Calculated properties

We ran PET-OMat-S (machine-learned potential) on Ti2CuAl2 [#160] and found that its lowest optical phonon at the zone centre (negative if imaginary) is 79.14 cm⁻¹.
We ran CHGNet 0.3.0 (machine-learned potential) on α-PbO2-type titanium dioxide and found that its volume is 10.6 Å³/atom. As measured, TiO2 (P42/mnm) has a volume of 10.40 Å³/atom (diffraction).
When SnPb4SeTe4 [R3m] is calculated with PBEsol, the volume is 31.9 Å³/atom.
When Ti2AlN MAX phase (-2.4% biaxial strain in the (0001) plane, other dimensions held) is calculated with r2SCAN, the density of states within about 0.2 eV of the Fermi level is 0.436 states/eV per atom.
When YLu2AlN4 [#160] is calculated with PBE, the volume is 12.6 Å³/atom.
We ran Stillinger-Weber (force field) on CdHg2Te3 [#44] (-3% biaxial strain in the (010) plane, other dimensions held) and found that its energy relative to the unstrained cell is 19.21 meV/atom and its mean in-plane stress, positive in tension is -3.196 GPa.
We ran SevenNet-0 (machine-learned potential) on GaInO3 [#155] and found that its volume is 11.6 Å³/atom. Experiment gives GaInO3 (P63/mmc) a volume of 11.42 Å³/atom (diffraction).
When Ti3NbN4 [#221] is calculated with PBE, the density of states within about 0.2 eV of the Fermi level is 0.445 states/eV per atom, the shear modulus (Hill average) is 189.4 GPa, the Young's modulus (Hill average) is 465.4 GPa, the elastic constant C11 is 645.6 GPa, the elastic constant C12 is 105.4 GPa and the elastic constant C44 is 148.9 GPa.